In experiments on ScAgO2 (R-3m), the optical gap is 3.8 eV (powder, diffuse reflectance). Calculations on delafossite ScAgO2 in R-3m, rhombohedral with HSE06 yield a calculated band gap of 3.54 eV.
With HSE06, we obtain for TiCu2O3 in P63/mmc, hexagonal (spin-restricted) a calculated band gap of 3.75 eV.
Calculations on Sn2SrS3 in Imm2, orthorhombic with HSE06 yield a calculated band gap of 0.73 eV.
With HSE06, we obtain for Y3LaO6 in R3, rhombohedral a calculated band gap of 5.73 eV.
In experiments on SnSe (Pnma), the band gap is 0.9 eV (orthorhombic). Calculations on alpha-tin monoselenide with HSE06 yield a calculated band gap of 1.04 eV.
With HSE06, we obtain for SrPdS2O6 in P-1, triclinic a calculated band gap of 3.62 eV.
With HSE06, we obtain for Ag3K2Cs7As2I6 in R-3m, rhombohedral a calculated band gap of 2.12 eV.
Calculations on WPb2CaO6 in P21/c, monoclinic with HSE06 yield a calculated band gap of 3.07 eV.
With HSEsol, we obtain for Cu7BiK40O16Se8 in Fmm2, orthorhombic a calculated band gap of 1.74 eV.
With r2SCAN, we obtain for RbCsTe2O2F10 in P1, triclinic a calculated band gap of 3.73 eV.
With r2SCAN, we obtain for Mo4SiB4 in P-4m2, tetragonal a calculated band gap of 0.00 eV.
Calculations on Cs2Ca6Ag2SnSb3 in P4mm with r2SCAN+rVV10 yield a calculated band gap of 0.00 eV.
Calculations on Sr3P2H4 in R-3m, rhombohedral with HSE06 yield a calculated band gap of 2.10 eV.
With r2SCAN, we obtain for Hf3Li2N4 in R-3m, rhombohedral a calculated band gap of 0.00 eV.
Calculations on MnKS2 in I-4m2, tetragonal with HSE06 yield a calculated band gap of 0.00 eV.
With HSE06, we obtain for Au2BaO4 in Cmmm, orthorhombic a calculated band gap of 2.98 eV.